First-principles data

Calculations on Ti3O (R-3c) with PBEsol (remark: without LO-TO splitting) yield a highest phonon wavenumber at q = 0 (without LO–TO splitting) of 556 cm-1. With SOGGA11, we obtain for ZnHOF (R3m, no. 160) (starting from the monoclinic Cm structure) (remark: without LO-TO splitting) a highest phonon wavenumber at q = 0 (without LO–TO splitting) of 3840 cm-1. Calculations on ScCd3AlO6 (R3m) with r²SCAN (remark: without LO-TO splitting) yield a highest phonon wavenumber at q = 0 (without LO–TO splitting) of 718 cm-1. Calculations on intermetallic NiPtSn₂ (P-3m1, no. 164) (at the lattice parameters of NiPtBi₂) with r²SCAN (remark: without LO-TO splitting) yield a highest phonon wavenumber at q = 0 (without LO–TO splitting) of 187 cm-1. With LDA, we obtain for ordered Hg₀.₂Zn₀.₈Se₀.₈Te₀.₂ (Imm2, no. 44) (remark: without LO-TO splitting) a highest phonon wavenumber at q = 0 (without LO–TO splitting) of 231 cm-1. With r²SCAN, we obtain for ordered Ta₀.₇₅Nb₀.₂₅CoGe (P-43m, no. 215) (under uniaxial strain of -0.5% in the [110] direction) (remark: without LO-TO splitting) a highest phonon wavenumber at q = 0 (without LO–TO splitting) of 321 cm-1. Calculations on CsZnSb (P63/mmc) with PBEsol (remark: without LO-TO splitting) yield a highest phonon wavenumber at q = 0 (without LO–TO splitting) of 202 cm-1. Calculations on the strontium cadmium copper oxide SrCdCu₄O₆ (Pmm2, no. 25) (biaxially strained by +3.6% in the (001) plane) with r²SCAN (remark: without LO-TO splitting) yield a highest phonon wavenumber at q = 0 (without LO–TO splitting) of 599 cm-1. Calculations on Si5CGe4 (R3m) (-3% uniaxial strain along [0001], other dimensions held) with r²SCAN (remark: without LO-TO splitting) yield a highest phonon wavenumber at q = 0 (without LO–TO splitting) of 777 cm-1. With HSE06+D3(BJ), we obtain for ZrS₂ (zirconium disulfide) (R-3m, no. 166) (at p = 0.5 GPa) (remark: without LO-TO splitting) a highest phonon wavenumber at q = 0 (without LO–TO splitting) of 342 cm-1. When ZrS2 (1T trigonal, P-3m1) at ambient pressure is measured, the highest zone-centre phonon is 334 cm⁻¹ (300 K, micro-Raman spectroscopy). Calculations on ordered Ge₀.₃₇₅Si₀.₆₂₅ (R3m, no. 160) (under uniaxial strain of +0.8% in the [0001] direction) with PET-OMAD-S (machine-learned potential) (remark: without LO-TO splitting) yield a highest phonon wavenumber at q = 0 (without LO–TO splitting) of 481 cm-1. Calculations on Li3AsSe3S (Cm) (on the lattice of Li3SbSe3S) with HSE06 (remark: without LO-TO splitting) yield a highest phonon wavenumber at q = 0 (without LO–TO splitting) of 387 cm-1. With PBEsol, we obtain for the tin iron germanide SnFe₃Ge₂ (P6/mmm, no. 191) (remark: without LO-TO splitting) a highest phonon wavenumber at q = 0 (without LO–TO splitting) of 314 cm-1. With HSE06, we obtain for B2 TiRu (under uniaxial strain of -1.5% in the [111] direction) (remark: without LO-TO splitting) a highest phonon wavenumber at q = 0 (without LO–TO splitting) of 243 cm-1. With PET-OMat-S (machine-learned potential), we obtain for intermetallic ZrIr₂Pt (P4/mmm, no. 123) (remark: without LO-TO splitting) a highest phonon wavenumber at q = 0 (without LO–TO splitting) of 196 cm-1. With PET-MAD-S 1.6 (machine-learned potential), we obtain for Ga5Si (P-62m) (remark: without LO-TO splitting) a highest phonon wavenumber at q = 0 (without LO–TO splitting) of 151 cm-1. Calculations on Hg₆S₃Se₂Te (R3m, no. 160) with PBEsol (remark: without LO-TO splitting) yield a highest phonon wavenumber at q = 0 (without LO–TO splitting) of 269 cm-1. With PET-OMAD-S (machine-learned potential), we obtain for Na₂Mg₂Si₂O₇ (P-31m, no. 162) (remark: without LO-TO splitting) a highest phonon wavenumber at q = 0 (without LO–TO splitting) of 1074 cm-1. With r2SCAN+rVV10, we obtain for KSnHI2 (P21/m) (on the lattice of KSnFI2) (remark: without LO-TO splitting) a highest phonon wavenumber at q = 0 (without LO–TO splitting) of 1477 cm-1. With HSE06, we obtain for intermetallic NiAgIn₄ (P4/mmm, no. 123) (remark: without LO-TO splitting) a highest phonon wavenumber at q = 0 (without LO–TO splitting) of 182 cm-1. Calculations on intermetallic Nb₂Sn (Cmmm, no. 65) with SevenNet-0 (machine-learned potential) (remark: without LO-TO splitting) yield a highest phonon wavenumber at q = 0 (without LO–TO splitting) of 191 cm-1. Calculations on TlInCd2F4Cl2 (I4mm) (at 1 GPa) with r²SCAN (remark: without LO-TO splitting) yield a highest phonon wavenumber at q = 0 (without LO–TO splitting) of 423 cm-1. Calculations on ordered Mg₀.₄Hg₀.₂Zn₀.₄Se (R3m, no. 160) (under uniaxial strain of +2% in the [11-20] direction) with PET-OMat-S+D3(BJ) (machine-learned potential) (remark: without LO-TO splitting) yield a highest phonon wavenumber at q = 0 (without LO–TO splitting) of 325 cm-1. With PET-OMat-S (machine-learned potential), we obtain for CdHg3ZnSe5 (R3m) (remark: without LO-TO splitting) a highest phonon wavenumber at q = 0 (without LO–TO splitting) of 202 cm-1.